Within MS2, zincblende BeSe is found to have an average volume per atom of 17.0 Å³/atom.

Within RPA, perovskite KMgF3 (r2SCAN-optimized structure) is found to have a bulk modulus B of 78 GPa. Experiment gives KMgF3 (Pm-3m) a bulk modulus of 75 GPa (cubic perovskite, adiabatic).

Within PBE+D3, monoclinic Ga2O3 (remark: of the electrons alone, at long wavelengths) is found to have a n of 2.04 and a birefringence magnitude of 0.0293. As measured, it has a refractive index of 1.92 (at 589 nm).

Within GGA-PBEsol, Ru2TiGe (Fm-3m) is found to have a cell parameter a of 6.013 Å. Measurements on it find a = 6.034 Å (polycrystal, 300 K, powder X-ray diffraction).

Zn3P2S8 (P-4n2) was studied in rev-vdW-DF2, where its average volume per atom equals 21.2 Å³/atom. Experimentally, Zn3P2S8 (P-4n2) has a volume of 21.31 Å³/atom (diffraction).

B2 ScIr (Pm-3m) (on the r2SCAN structure) was studied in RPA, where its atomization energy per atom equals 6.67 eV/atom.

bismuthinite (Bi2S3) (Pnma) (structure relaxed with r2SCAN+rVV10) was studied in LC-ωPBE, where its computed smallest direct gap equals 6.18 eV. As measured, Bi2S3 (Pnma) has a smallest direct gap of 1.7 eV (electrodeposited film).

Within HISS, zincblende HgSe (structure relaxed with r2SCAN+rVV10) is found to have a computed band-gap energy of 0.13 eV. As measured, HgSe (F-43m) has a band gap of 0.0 eV (zero-gap material).